First-principles data

| crystal | space group | case | functional | remark | result | expt. |
|---|---|---|---|---|---|---|
| Ge1 O4 Si1 | #4 | - | DFT-PBE | - | mean electron mass 0.59 m_e | - |
| T2-MgAl2C2 | - | +2.4% biaxial strain in the (0001) plane, other dimensions held | DFT-PBEsol | - | mean electron mass 0.36 m_e | - |
| Al1 N3 W2 | #71 | - | SevenNet-0 (machine-learned potential) | - | highest zone-centre vibration of the computed cell 927.1 cm⁻¹ | - |
| Ag1 In1 | #164 | - | revPBE | doubtful: the k-mesh, or the interpolation on it, may be too coarse | density of states within about 0.2 eV of the Fermi level 0.291 states/eV per atom; mean Fermi velocity 10.03 10⁵ m/s | - |
| LaAgBiSb | P4/nmm | - | MACE-MPA-0 (machine-learned potential) | - | shear modulus (Hill average) 29.35 GPa; Young's modulus (Hill average) 75.77 GPa; elastic constant C11 105.3 GPa; elastic constant C12 49.41 GPa; elastic constant C13 44.02 GPa; elastic constant C33 71.09 GPa | - |
| Be1 S2 Zn1 | #160 | +3% biaxial strain in the (0001) plane, other dimensions held | DFT-PBEsol | - | mean distance to the nearest neighbour 2.184 Å; shortest distance from Zn to its first shell of neighbours 2.310 Å; longest distance from Zn to its first shell of neighbours 2.332 Å | - |
| hexagonal La2O2S | - | +2.25% shear strain between [11-20] and [1-100] | DFT-PBE | - | lowest optical phonon at the zone centre (negative if imaginary) 98.90 cm⁻¹; mean electronic relative permittivity 5.236; long-wavelength refractive index (mean over directions) 2.288 | unstrained La2O2S (P-3m1): electronic permittivity 4.67; unstrained La2O2S (hexagonal, P-3m1): refractive index 2.2 (single crystal) |
| Hg3 Se1 Te2 | #44 | - | DFT-PBE | doubtful: it includes the strain energy of another functional's geometry | energy of formation -0.23 eV/atom | - |
| Hf1 O8 Ti3 | #3 | +2% uniaxial strain along [001], other dimensions held | MACE-MPA-0 (machine-learned potential) | - | energy relative to the unstrained cell 4.458 meV/atom; uniaxial stress, positive in tension 6.422 GPa | - |
| monoclinic AlNbO4 | - | +4.5% biaxial strain in the (100) plane | DFT-PBE | - | energy relative to the unstrained cell 41.62 meV/atom; mean in-plane stress, positive in tension 11.47 GPa | - |
| Cd1 Mg1 Se10 Sn8 | #156 | on the lattice of MgCdZn8Se10 | DFT-r2SCAN | - | mean distance to the nearest neighbour 2.518 Å; mean distance from the Sn site to its 4 nearest neighbours 2.589 Å | - |
| HfSi2 | Immm | - | SevenNet-l3i5 (machine-learned potential) | doubtful: it relaxed to a cell whose proportions differ from the given one's by over 8% | lowest optical phonon at the zone centre (negative if imaginary) 196.8 cm⁻¹ | - |
| Al1 Bi2 O6 Ti1 | #148 | +1.2% biaxial strain in the (0001) plane | DFT-PBEsol | - | strain normal to the (0001) plane -0.955 % | - |
| Mo3 Re1 | #123 | - | PET-OMat-S (machine-learned potential) | - | energy of formation 0.03 eV/atom | - |
| ZnCdAl | P4mm | - | DFT-PBE | - | density of states within about 0.2 eV of the Fermi level 0.282 states/eV per atom; mean Fermi velocity 10.51 10⁵ m/s | - |
| As2 Ge2 Te5 | #164 | +0.5% uniaxial strain along [11-20] | HSE06@PBE | - | calculated band gap 0.53 eV | - |
| Hg1 Mg1 O4 Zn2 | #156 | +6.75% shear strain between [0001] and [1-100] | DFT-PBE | - | mean distance to the nearest neighbour 2.015 Å; shortest distance from Zn to its first shell of neighbours 1.968 Å; longest distance from Zn to its first shell of neighbours 2.043 Å | - |
| Al2 Ca1 O6 Ti1 | #155 | - | DFT-HSE06 | - | calculated band gap 3.50 eV | - |
| 2H-CuInO2 | #194 | - | vdW-DF2 | - | volume 15.4 Å³/atom | CuInO2 (R-3m): volume 13.60 Å³/atom (diffraction) |
| O2 Sn1 | - | nanosheet | DFT-PBEsol | without LO-TO splitting | top optical phonon 539 cm-1 | - |
| AgInCuSn | Pm | - | vdW-DF-cx | doubtful: it includes the strain energy of another functional's geometry | energy of formation 0.02 eV/atom | - |
| Ba1 O1 S1 Zn1 | #63 | -1% uniaxial strain along [100] | DFT-HSE06 | - | calculated smallest direct gap 3.740 eV | - |
| Cu2O | Pn-3m | +2.4% biaxial strain in the (001) plane | RPBE | without LO-TO splitting | top optical phonon 583 cm-1 | unstrained Cu2O (cuprite, Pn-3m): highest zone-centre phonon 605 cm⁻¹ (single crystal, infrared reflectance with Kramers-Kronig transformation) |
| Sc3TlN | Pm-3m | - | DFT-PBE | - | volume 17.8 Å³/atom | - |
| Zn3InGaO6 | R3m | - | DFT (LDA) | - | hole mass (harmonic mean over directions) 1.005 m_e | - |
| AlN | Fm-3m | - | B3LYP | - | calculated band gap 6.25 eV | AlN (P63mc): band gap 6.1 eV (direct) |
| In2 N5 Y3 | #166 | - | DFT-PBEsol | - | mean electron mass 0.31 m_e | - |
| Al2 Cu1 O4 Tl1 | #187 | - | WC | doubtful: it includes the strain energy of another functional's geometry | energy of formation -2.04 eV/atom | - |
| Al1 N4 Sc1 Y2 | #160 | - | SCAN | - | hole mass (harmonic mean over directions) 0.428 m_e | - |
| Hf1 O4 Zr1 | #50 | +2% biaxial strain in the (100) plane | r2SCANh | - | calculated smallest direct gap 5.657 eV | - |
| PbHgS2 | R3m | at 4.5 GPa | HSE06@PBE | - | calculated band gap 0.82 eV | - |
| Ni3Ag3Sn2 | Pm | +3.6% biaxial strain in the (001) plane | DFT-r2SCAN | - | volume 16.4 Å³/atom | - |